Simulation summary

| Formula | Symmetry | Case | Theory | Remark | Result | experimental value |
|---|---|---|---|---|---|---|
| AgY₂ | P4/mmm | - | PET-MAD-S 1.6 (machine-learned potential) | - | lowest zone-centre optic mode frequency (negative when imaginary) 58.23 cm^-1 | - |
| WZrTe₄ | R3m | - | r²SCAN+rVV10 | - | electronic density of states near the Fermi level (within about 0.2 eV) 0.234 states/eV per atom | - |
| Nb₄SiC₂P | P-6m2 | - | DFT-PBEsol | - | second-order elastic constant C33 358.5 GPa; second-order elastic constant C44 207.4 GPa; VRH Poisson's ratio 0.264; longitudinal sound velocity vl (polycrystalline) 7.585 km/s; transverse wave speed cT in a polycrystalline solid 4.294 km/s; Debye temperature (elastic) 597.1 K | - |
| Hg₄Mg₃Se₂Te₅ | R3m | - | AK13 | - | calculated bandgap 0.30 eV | - |
| ScMoB2 | Amm2 | - | DFT-r2SCAN | - | E_form -0.63 eV per atom | - |
| Ge3C | Imm2 | - | DFT-r2SCAN | - | lowest zone-centre optic mode frequency (negative when imaginary) 34.12 cm^-1 | - |
| Mn₅SbTe₂ | I4/mmm | - | r²SCAN+rVV10 | doubtful: it relaxed to a cell whose proportions differ from the given one's by over 8% | volume 21.8 Å^3/atom | - |
| CaHfN2 | I-42d | - | AM05 | doubtful: it includes the strain energy of another functional's geometry | E_form -1.39 eV per atom | - |
| Cs₂K₃NaH₄F₂ | C2 | +0.5% biaxial strain in the (001) plane | DFT-r2SCAN | - | total energy per atom referenced to zero strain 0.113 meV atom⁻¹; average in-plane stress (tensile positive) 0.152 GPa | - |
| AuCuF₆ | R-3 | - | PET-MAD-S 1.6 (machine-learned potential) | - | volume 13.5 Å^3/atom | - |
| L12 TiIr₃ | - | - | DFT-PBEsol | - | volume 14.1 Å^3/atom | volume = 14.21 Å³/atom (diffraction) |
| W₃Nb | Pm-3n | - | DFT-PBEsol | doubtful | electronic density of states near the Fermi level (within about 0.2 eV) 0.669 states/eV per atom | - |
| Ta₂WN₃ | Cm | - | DFT (LDA) | doubtful: it includes the strain energy of another functional's geometry | E_form -1.22 eV per atom | - |
| NaZnP | P63/mmc | - | DFT (LDA) | - | harmonic average of the effective mass of holes over crystal directions 0.205 m_e | - |
| WRu₂Cu | Pmmm | - | DFT-HSE06 | - | calculated bandgap 0.00 eV | - |
| Rh₂CdGa₃ | Fmmm | - | PBEsol+DMFT | - | calculated bandgap 0.00 eV | - |
| MgK₂ZnH₅F | I4mm | - | PET-MAD-S 1.6 (machine-learned potential) | - | incompressibility 41 GPa | - |
| AgCu₂GaS₄ | I-42m | - | PET-OMat-S (machine-learned potential) | - | volume 19.7 Å^3/atom | - |
| CaMgSi2N4 | I-4 | - | DFT-PBEsol | - | static dielectric constant ε0 12.3 | - |
| CaAgGaAl₂ | I4mm | - | DFT-r2SCAN | - | basal-plane ρe-ph at 300 K 11.42 μΩ cm; e-ph resistivity at 300 K (I ∥ c) 15.14 μΩ cm; electron-phonon coupling constant λ 0.314; electron mean free path λ (300 K) 13.00 nm | - |
| LiSr₂CuSb₂ | P-6m2 | - | DFT-r2SCAN | - | average κL at 300 K 3.468 W/(m K); lattice thermal conductivity perpendicular to the c axis at 300 K 4.020 W/(m K); c-axis lattice thermal conductivity at 300 K 2.363 W/(m K); orientation-averaged phonon thermal conductivity at 300 K for isotopically pure material 3.540 W/(m K) | - |
| TaTiMn | Imma | - | vdW-DF3-opt1 | - | volume 14.6 Å^3/atom | - |
| YIn₂Cu₃O₆ | C2/m | - | SOGGA | doubtful: it includes the strain energy of another functional's geometry | ΔH_mix relative to YCuO₂ (R-3m) and InCuO₂ (R-3m) 22.62 meV atom⁻¹ | - |
| Sc₄P₃Se | Pm-3m | - | optB88-vdW | - | electronic density of states near the Fermi level (within about 0.2 eV) 0.219 states/eV per atom | - |
| HfTaNb₂C₄ | Cmmm | - | WC | - | electronic density of states near the Fermi level (within about 0.2 eV) 0.339 states/eV per atom | - |
| γ′-TiCo₃ | - | +1.2% biaxial strain in the (110) plane | DFT-r2SCAN | doubtful | lowest zone-centre optic mode frequency (negative when imaginary) 173.0 cm^-1 | - |
| La₆As₂PSb₃ | C2/m | - | HISS | - | electronic density of states near the Fermi level (within about 0.4 eV) 0.072 states/eV per atom; ΔH_mix relative to La₂AsSb (R-3m) and La₂PSb (R-3m) 1.095 meV atom⁻¹ | - |
| Re3Si4 | I4/mmm | at 16 GPa | rSCAN | - | electronic density of states near the Fermi level (within about 0.2 eV) 0.358 states/eV per atom | - |
| Rb2Au2HfS4 | C222 | - | DFT-HSE06 | - | E_form -1.06 eV per atom | - |
| Ca₂Cu₂AsSb | P-6m2 | - | MACE-MPA-0 (machine-learned potential) | - | incompressibility 56 GPa | - |
| Ca₄HgO₅ | I4/m | - | DFT-HSE06 | - | calculated minimum direct energy gap 3.151 eV | - |
| Ta₂NbV₂N₅ | P3m1 | - | PET-OMAD-S (machine-learned potential) | - | volume 9.8 Å^3/atom | - |